DFT results

At the r²SCAN level, Ag11BeMg4 (Cmcm) shows a compression modulus of 87 GPa. At the r²SCAN level, Ir2Ru5V (Amm2) shows a compression modulus of 336 GPa. According to r²SCAN, GeN2Y3 (P6_3/mmc) has a compression modulus of 125 GPa. According to r²SCAN, K3Pt4Sn4 (I-43m) has a compression modulus of 69 GPa. According to r2SCAN+U, Ac2AlFeO6 (Fm-3m) has a compression modulus of 193 GPa. According to r²SCAN, BiO6Y3 (P-1) has a compression modulus of 67 GPa. According to r²SCAN, NaO6SiSrTa (F-43m) has a compression modulus of 223 GPa. According to r²SCAN, hexagonal B2Re has a compression modulus of 354 GPa. In the lab, it shows a bulk modulus of 360 GPa (hexagonal B2Re, synchrotron powder XRD in diamond anvil cell). At the r²SCAN level, Ge2N4Nb (P6_3/mmc) shows a compression modulus of 102 GPa. At the r²SCAN level, Gd15O24Pb (P1) shows a compression modulus of 138 GPa. According to r2SCAN+rVV10, FeSe2 (Pbca) has a compression modulus of 128 GPa. In experiments on FeSe2 (marcasite-type orthorhombic, Pnnm), the bulk modulus is 114.1 GPa (single crystal, 300 K, single-crystal X-ray microdiffraction in diamond anvil cell). According to GGA-PBEsol, Mg2N5Zr3 (Immm) has a compression modulus of 218 GPa. According to r2SCAN+rVV10, Cd11Hg5P32 (P1) has a compression modulus of 66 GPa. According to r²SCAN, AlB2GaO6 (R-3) has a compression modulus of 221 GPa. According to r²SCAN, NiCuBi6 (Pmn21) has a compression modulus of 26 GPa. At the r²SCAN level, Fe4BSb2 (I4/mcm) shows a compression modulus of 91 GPa.